Calculations on TiGaSi (Cmcm) (at 3 GPa) with DFT-PBEsol yield a lowest q = 0 optical phonon frequency ν_opt (minus sign if imaginary) of 114.8 cm⁻¹.

Calculations on Sc3Al2N5 (C2/m) with HISS yield a calculated band gap of 2.31 eV.

Calculations on Sc3LiIn3Si2 (P-62m) (lattice fixed to that of Sc3CuIn3Si2) with DFT-PBEsol yield an electronic DOS in a window of about ±0.2 eV centered on the Fermi energy of 0.466 states/eV per atom.

Calculations on TiPt4Al3 (I4/mmm) (on the lattice of TiRu4Al3) with rVV10 yield an electronic DOS in a window of about ±0.2 eV centered on the Fermi energy of 0.453 states/eV per atom.

With DFT (LDA), we obtain for RbNaLi2S2 (P4mm) a ΔH_f of -1.43 eV atom⁻¹.

With DFT (r2SCAN), we obtain for K3NbSe4 (I-43m) a lowest q = 0 optical phonon frequency ν_opt (minus sign if imaginary) of 55.00 cm⁻¹.

Calculations on BeCu2Cl4 (I-42m) (8 GPa) with HSE03 (remark: without LO-TO splitting) yield an ω_max(Γ) of 597 cm⁻¹.

With TM, we obtain for LuAu2AgGa2 (P-3m1) an electronic DOS in a window of about ±0.2 eV centered on the Fermi energy of 0.409 states/eV per atom.

Calculations on RbAgTiF6 (P312) with BEEF-vdW yield a stiffness matrix element C33 of 17.91 GPa, a stiffness matrix element C44 of 8.93 GPa, a Hill-averaged Poisson ratio of 0.345, a longitudinal wave speed c_L in a polycrystal of 3.034 km/s, a shear sound speed (polycrystalline) of 1.478 km/s and a Debye characteristic temperature from elastic data of 182.2 K.

Calculations on Al3NPSb (P3m1) with PET-MAD-S 1.6 (machine-learned potential) yield a volume per atom of 19.2 A^3/atom.

Calculations on NaLi5TePo2 (Imm2) with optB86b-vdW (remark: doubtful: it includes the strain energy of another functional's geometry) yield a ΔH_f of -0.91 eV atom⁻¹.

Calculations on CaFeBiHfO6 (R3) with hybrid DFT (HSE06) (remark: not the ground state) yield a frequency of the highest optical mode at Γ in the computed cell of 654.4 cm⁻¹, a maximum atom-resolved spin moment of 4.132 μ_B and an E_mix (ref. CaBi2HfO6 and CaFe2HfO6, both R3) of 27.06 meV/atom.

With hybrid DFT (HSE06), we obtain for AlPO4 (P21) a lowest q = 0 optical phonon frequency ν_opt (minus sign if imaginary) of 26.77 cm⁻¹.

With hybrid DFT (HSE06), we obtain for Sc2InGaN4 (P4mm) a calculated band gap of 1.42 eV.

With DFT (r2SCAN), we obtain for Zn4Si3GeN8 (P1) (6 GPa) a static relative permittivity of 9.1.

Calculations on MgZn5S3Se3 (P3m1) (+2.4% equibiaxial strain in (0001)) with DFT (r2SCAN) (remark: without LO-TO splitting) yield an ω_max(Γ) of 352 cm⁻¹.

With rVV10, we obtain for AgHS (Aem2) (+1.5% equibiaxial strain in (100)) a calculated band gap of 1.63 eV.

With PET-OMat-S (machine-learned potential), we obtain for Sn5Se4Te (Immm) a ΔH_f of -0.40 eV atom⁻¹.

Calculations on SnC2N2S2 (P-1) with r²SCAN+rVV10 yield a volume per atom of 19.5 A^3/atom. Measurements on it find a volume of 19.85 Å³/atom (diffraction).

Calculations on TlTeS (P1) with WC yield a hole conductivity effective mass (directional harmonic mean) of 0.150 m₀.

Calculations on Na2CdGeTe2Se2 (C2) with PET-OMAD-S (machine-learned potential) yield a B_0 of 26 GPa.

With DFT (r2SCAN), we obtain for KTaAs2 (I-42d) (+1.6% equibiaxial strain in (001)) a volume per atom of 33.9 A^3/atom.

Calculations on Zr4Ta4SiGe3 (Amm2) with DFT (LDA) yield an electronic DOS in a window of about ±0.4 eV centered on the Fermi energy of 0.527 states/eV per atom.

With DFT (r2SCAN), we obtain for Nb2RuNiSn2 (I-42d) a volume per atom of 18.7 A^3/atom.